| Crystal | Symmetry | Method | Result | experiment |
|---|---|---|---|---|
| V (vanadium) | No. 229 | r²SCAN+rVV10 | D_calc 6.43 g/cm3; energy relative to competing phases 0 meV atom⁻¹; cohesive energy Ec 4.93 eV atom⁻¹; DOS at EF 1.65 per eV per atom | density = 6.11 g/cm³ (bcc), cohesive energy = 502 kJ/mol (bcc, enthalpy of atomization) |
| chalcopyrite-type NaPN2 | - | r²SCANh | net spin moment 0.00 μB/atom | - |
| TmFeO3 (thulium orthoferrite) | No. 62 | r²SCAN+U+rVV10 | average volume per atom 10.9 A^3/atom | volume = 11.10 Å³/atom (diffraction) |
| Cu3ScSe3 | No. 148 | HSE06 | average volume per atom 18.8 A^3/atom | - |
| Ti3C2N | No. 164 | r2SCAN | K0 274 GPa | - |
| Fe3CrV4O16 | No. 5 | r²SCAN+U, with HSE06's ε∞ | max. Gamma-point phonon frequency (incl. LO/TO splitting) 1050 1/cm; birefringence in the static limit 0.201 | - |
| Zn2Ni3SbO8 | No. 166 | Meep, on r²SCAN | wire-grid polarisation extinction ratio for 193 nm light 20.3 dB; transmission of the wire grid at 193 nm 33 % | - |
| Zr3SnO8 | P-43m | r2SCAN | ΔEf -3.23 eV atom⁻¹ | - |
| Hf5CuPb3 | No. 193 | r2SCAN | photon-energy span of the hyperbolic band 0.00 eV; CIELAB chroma 2; CIE 1976 lightness (L*) 75; a* (+ red, − green) -2; yellowness (b*) 1; minimum ħω_p over polarizations 1.87 eV | - |
| orthorhombic zinc germanium nitride | - | Boltzmann equation in r²SCAN | relative coherence contribution to the lattice thermal conductivity at 300 K (BTE, r2SCAN) 0.00 %; r2SCAN Boltzmann-transport lattice thermal conductivity anisotropy (highest/lowest direction) at 300 K 1.07; lattice contribution to the thermal conductivity along the least conducting axis at 300 K, calculated by solving the BTE with the r²SCAN functional 61.88 W/m-K; r2SCAN BTE mode-averaged phonon linewidth normalized by frequency at 300 K 0.70 %; direction-averaged lattice contribution to the thermal conductivity at 300 K from Boltzmann transport theory at the r2SCAN level 63.95 W/m-K | - |
| Ag2ZnSiSe3S | No. 8 | HSE06 | average volume per atom 23.5 A^3/atom | - |
| LaZnC | No. 12 | r2SCAN | r2SCAN square-wire resistivity ρ (w = 8 nm, T = 300 K, any SOC correction included) 67.9 μΩ·cm; r2SCAN Drude scattering time τ of electrons at 300 K, including any SOC correction 4.7 fs; ρph(77 K) from Ziman's resistivity formula 13.34 μΩ·cm; Drude plasma frequency from r2SCAN, SOC-corrected where applicable 3.69 eV; phonon-limited TCR at 300 K (r2SCAN, including any SOC correction) 0.366 % per K; ρ_max/ρ_min over directions (r2SCAN, SOC-corrected where applicable) 3.03 | - |